Computed values

Hf2N2Te in P63/mmc
functional: r2SCAN
calculated energy gap: 0.00 eV

Sc4Ir2Pt in R-3m, rhombohedral
functional: HISS
calculated energy gap: 0.00 eV

CoN in F-43m
functional: PBEsol+DMFT
calculated energy gap: 0.00 eV

BaIrGe in P4/nmm, tetragonal, +3% isotropic strain within the (001) plane
functional: PBEsol
calculated energy gap: 0.00 eV

SnAlF5 in Immm
functional: PBEsol
calculated energy gap: 3.68 eV

LiMgAgTe2 in I-4m2
functional: r²SCAN0
calculated energy gap: 2.59 eV

ordered Cd0.75Zn0.25S in R3m, rhombohedral
functional: rMS-RPBEl
calculated energy gap: 1.58 eV

PtCu in P4/nmm, tetragonal, using the PtAu cell parameters
functional: HSE06
calculated energy gap: 0.00 eV

ZrWSe2Te2 in P3m1, trigonal
functional: HSE06
calculated energy gap: 0.00 eV

LaYO2BrI in Imm2, orthorhombic
functional: r²SCAN+D3(BJ)
calculated energy gap: 4.12 eV

Ga2SeTe2 in Imm2, orthorhombic, under 2 GPa pressure
functional: r2SCAN
calculated energy gap: 1.35 eV
experiment: Ga2SeTe2 (defect zincblende with ordered vacancy planes, F-43m) at ambient pressure: band gap 1.22 eV (optical transmission and reflectance)

CaGa6 in P4/mmm, tetragonal, using the SrGa6 cell parameters
functional: LDA
calculated energy gap: 0.00 eV